First-principles data

Compound, Space group, System, Method, Result, expt.
Co2Ni3, "I4/mmm, No. 139", -, PBEsol, maximum local magnetic moment 1.71 Bohr magnetons; magnetisation μ_0M 1.18 T; magnitude of the spin polarisation of the Fermi-level density of states 67 %; energetic preference for ferromagnetism over the lowest-lying alternative ordering 19 meV per magnetic atom, "Ni0.6Co0.4 (alloy, fcc, Fm-3m): saturation magnetisation = 1.16 T"
Y6WO12(0001) slab, "R-3, No. 148", -, r2SCAN+rVV10, surface formation energy 1.06 J/m^2, -
fergusonite LuNbO4, -, -, r2SCAN, "lattice thermal conductivity κ_a at 300 K from r2SCAN BTE calculations 5.39 W/m-K; phonon thermal conductivity along b at 300 K from r²SCAN Boltzmann transport calculations 4.03 W/m-K; lattice thermal conductivity κ_L in the c direction at 300 K from the phonon BTE with the r2SCAN functional 5.22 W/m-K; phonon mean free path at which the normalized cumulative κ_L reaches 0.5 (BTE with r2SCAN, T = 300 K) 19.3 nm; average lattice thermal conductivity κ_L at 300 K without isotope scattering (Boltzmann transport equation, r2SCAN) 4.92 W/m-K; Γ_4ph/Γ_total of heat-carrying phonons at 300 K (r2SCAN, BTE) 7.5 %", -
Gd2O2Te, "I4/mmm, No. 139", -, "HSE06, on the structure from r2SCAN", high-frequency dielectric constant 6.26, -
In3Se2, "R-3m, No. 166", -, r2SCAN, ρ_calc 6.18 g/cm³; formation energy with respect to competing phases 59 meV/atom; cohesive energy per atom 2.94 eV atom⁻¹; D(E_F) 0.23 per eV per atom, -
CsHgBr3(11-20) slab, "P3121, No. 152", -, r2SCAN+rVV10, surface formation energy 0.19 J/m^2, -
YZr2N3, Immm, (010) surface, r2SCAN, workfunction 1.78 eV, -
BaAgIn6, P4/mmm, (101) surface, r2SCAN, workfunction 3.40 eV, -
PbCd6O8, "Fm-3m, No. 225", -, r2SCAN, maximum directional lattice thermal conductivity at 300 K from the Boltzmann transport equation with r2SCAN 3.76 W/m-K, -
CoSn2, "I4/mcm, No. 140", -, r2SCAN, "E_p,mid/E_p,max of the three principal plasma energies 1; solar absorptance of a flat surface 43 %; luminous transmittance in daylight (10 nm film) 21 %; negative of the ratio of the real to the imaginary part of the permittivity at 633 nm 0.00; reflectivity at 633 nm 53 %; difference in reflectivity between polarization directions at a wavelength of 633 nm 4 points", -
β-Si3N4, -, -, r2SCAN+rVV10, heat of formation -1.34 eV atom⁻¹, "formation enthalpy = -828 kJ/mol (powder, 298.15 K, fluorine combustion calorimetry)"
ScIr3B2, "P6/mmm, No. 191", -, PBEsol, ρ_calc 14.01 g/cm³; formation energy with respect to competing phases 58 meV/atom; D(E_F) 0.27 per eV per atom, -